Within PBE0, niningerite (MgS) is found to have an elastic tensor component C33 of 150 GPa, an elastic tensor component C44 of 58.3 GPa and an elastic tensor component C66 of 58.3 GPa.
HoVO4 (I4_1/amd) was studied in r2SCAN meta-GGA, where its elastic tensor component C33 equals 334 GPa, its elastic tensor component C44 equals 50.7 GPa and its elastic tensor component C66 equals 19.6 GPa. Experimentally, it has a C33 of 310.5 GPa, a C44 of 48.5 GPa and a C66 of 16.07 GPa.
perovskite SrGeO3 was studied in LAK, where its elastic tensor component C33 equals 314 GPa, its elastic tensor component C44 equals 166 GPa and its elastic tensor component C66 equals 166 GPa.
geversite (PtSb2) was studied in rev-vdW-DF2, where its elastic tensor component C33 equals 217 GPa, its elastic tensor component C44 equals 45.2 GPa and its elastic tensor component C66 equals 45.2 GPa. As measured, it has a C44 of 59 GPa (pyrite, single crystal, 298 K, ultrasonic pulse-echo).
chalcopyrite CuAlS2 was studied in B3LYP, where its elastic tensor component C33 equals 108 GPa, its elastic tensor component C44 equals 51.2 GPa and its elastic tensor component C66 equals 49.3 GPa.
Within RPBE, ZrMo2 Laves phase is found to have an elastic tensor component C33 of 246 GPa, an elastic tensor component C44 of 63.1 GPa and an elastic tensor component C66 of 63.1 GPa.
Within vdW-DF3-opt2, FeAl2O4 (Fd-3m) is found to have an elastic tensor component C33 of 250 GPa, an elastic tensor component C44 of 106 GPa and an elastic tensor component C66 of 106 GPa. As measured, it has a C44 of 133.5 GPa (single crystal, MHz ultrasonics).
diopside (CaMgSi2O6) (C2/c) was studied in HSE06+D3, where its elastic tensor component C33 equals 286 GPa, its elastic tensor component C44 equals 85.5 GPa and its elastic tensor component C66 equals 82.0 GPa.
Within PBE0, CuSe3Br (Pmna) is found to have an elastic tensor component C33 of 43.6 GPa, an elastic tensor component C44 of 12.4 GPa and an elastic tensor component C66 of 5.5 GPa.
Within r2SCAN0, hcp Tb (P63/mmc) (remark: perhaps far from converged in the k-mesh) is found to have an elastic tensor component C33 of 96.3 GPa, an elastic tensor component C44 of 31.5 GPa and an elastic tensor component C66 of 32.3 GPa. When it is measured, the C33 is 74.4 GPa (single crystal) and the C44 is 21.8 GPa (hexagonal, single crystal, 298 K).
Within DFT-LDA, Ti2CS MAX phase is found to have an elastic tensor component C33 of 401 GPa, an elastic tensor component C44 of 192 GPa and an elastic tensor component C66 of 131 GPa.
cubic perovskite KMnF3 (Pm-3m) was studied in HSEsol, where its elastic tensor component C33 equals 132 GPa, its elastic tensor component C44 equals 25.4 GPa and its elastic tensor component C66 equals 25.4 GPa. As measured, it has a C44 of 27.27 GPa (perovskite, 293 K, sound velocity).
Within rVV10, cubic EuTiO3 is found to have an elastic tensor component C33 of 331 GPa, an elastic tensor component C44 of 92.4 GPa and an elastic tensor component C66 of 92.4 GPa. As measured, it has a C44 of 116.3 GPa (cubic perovskite, single crystal, 288 K, resonant ultrasound spectroscopy).
Within r2SCAN+rVV10, cubic Y2O3 (Ia-3) is found to have an elastic tensor component C33 of 225 GPa, an elastic tensor component C44 of 74.8 GPa and an elastic tensor component C66 of 74.8 GPa. As measured, it has a C44 of 74.6 GPa (cubic).
Within vdW-DF3-opt2, eulytine-type Bi4Ge3O12 is found to have an elastic tensor component C33 of 120 GPa, an elastic tensor component C44 of 40.9 GPa and an elastic tensor component C66 of 40.9 GPa. Experiment gives it a C44 of 43.6 GPa (single crystal, 298 K).
Within r2SCAN0, CaWO4 (I41/a) is found to have an elastic tensor component C33 of 140 GPa, an elastic tensor component C44 of 35.6 GPa and an elastic tensor component C66 of 44.4 GPa. As measured, CaWO4 (I41/a) has a C33 of 125 GPa (scheelite, single crystal, 298 K), a C44 of 34 GPa (single crystal, 293 K) and a C66 of 44.9 GPa (single crystal, 293 K).
Y3Ga5O12 (Ia-3d) was studied in B3LYP, where its elastic tensor component C33 equals 272 GPa, its elastic tensor component C44 equals 93.5 GPa and its elastic tensor component C66 equals 93.5 GPa. Experiment gives Y3Ga5O12 (Ia-3d) a C44 of 95.52 GPa (garnet, single crystal).
layered LiCoO2 was studied in r2SCAN meta-GGA, where its elastic tensor component C33 equals 247 GPa, its elastic tensor component C44 equals 70.0 GPa and its elastic tensor component C66 equals 147 GPa.
vuorelainenite (MnV2O4) was studied in RPBE, where its elastic tensor component C33 equals 181 GPa, its elastic tensor component C44 equals 42.0 GPa and its elastic tensor component C66 equals 42.0 GPa.
Within AM05, rock salt KF is found to have an elastic tensor component C33 of 58.3 GPa, an elastic tensor component C44 of 14.2 GPa and an elastic tensor component C66 of 14.2 GPa. Experimentally, KF (Fm-3m) has a C44 of 12.5 GPa (single crystal, 300 K).
LaRu4P12 (Im-3) was studied in BLYP, where its elastic tensor component C33 equals 249 GPa, its elastic tensor component C44 equals 95.2 GPa and its elastic tensor component C66 equals 95.2 GPa.
α-quartz-type GaAsO4 (P3_121) was studied in PBE0, where its elastic tensor component C33 equals 87.9 GPa, its elastic tensor component C44 equals 31.0 GPa and its elastic tensor component C66 equals 18.2 GPa. When it is measured, the C33 is 103.5 GPa (single crystal, Brillouin spectroscopy), the C44 is 30.7 GPa (single crystal, Brillouin spectroscopy) and the C66 is 19.1 GPa (by Brillouin spectroscopy, on a single crystal).
Within BLYP, cubic Na2S is found to have an elastic tensor component C33 of 52.2 GPa, an elastic tensor component C44 of 17.2 GPa and an elastic tensor component C66 of 17.2 GPa. Experimentally, it has a C44 of 21.3 GPa (antifluorite).
CaZn2 (Imma) was studied in BEEF-vdW, where its elastic tensor component C33 equals 60.4 GPa, its elastic tensor component C44 equals 20.8 GPa and its elastic tensor component C66 equals 15.3 GPa.
rutile GeO2 was studied in PBE+D3, where its elastic tensor component C33 equals 514 GPa, its elastic tensor component C44 equals 137 GPa and its elastic tensor component C66 equals 238 GPa. Experiment gives it a C33 of 599.4 GPa (single crystal, ultrasonics), a C44 of 161.5 GPa (rutile structure, 298 K) and a C66 of 258.4 GPa (rutile structure, 298 K).
L12 ScAl3 (Pm-3m) was studied in B3LYP, where its elastic tensor component C33 equals 185 GPa, its elastic tensor component C44 equals 62.9 GPa and its elastic tensor component C66 equals 62.9 GPa.
Within r2SCAN0, YAG (Y3Al5O12) (Ia-3d) is found to have an elastic tensor component C33 of 355 GPa, an elastic tensor component C44 of 121 GPa and an elastic tensor component C66 of 121 GPa. Measurements on it find a C44 of 115 GPa (cubic).
Within rVV10, CaFeSi2O6 (C2/c) is found to have an elastic tensor component C33 of 239 GPa, an elastic tensor component C44 of 52.4 GPa and an elastic tensor component C66 of 65.2 GPa.
hexagonal TaB2 was studied in r2SCAN+D4, where its elastic tensor component C33 equals 469 GPa, its elastic tensor component C44 equals 227 GPa and its elastic tensor component C66 equals 243 GPa.
α-ZrW2O8 was studied in rev-vdW-DF2, where its elastic tensor component C33 equals 145 GPa, its elastic tensor component C44 equals 25.5 GPa and its elastic tensor component C66 equals 25.5 GPa. Experimentally, ZrW2O8 (P213) has a C44 of 29.4 GPa (0 K, resonant ultrasound).
Within PBE0, zinc blende CdSe (F-43m) is found to have an elastic tensor component C33 of 64.0 GPa, an elastic tensor component C44 of 23.9 GPa and an elastic tensor component C66 of 23.9 GPa.
beta-LiGaO2 was studied in PBE+D3, where its elastic tensor component C33 equals 157 GPa, its elastic tensor component C44 equals 48.9 GPa and its elastic tensor component C66 equals 50.0 GPa.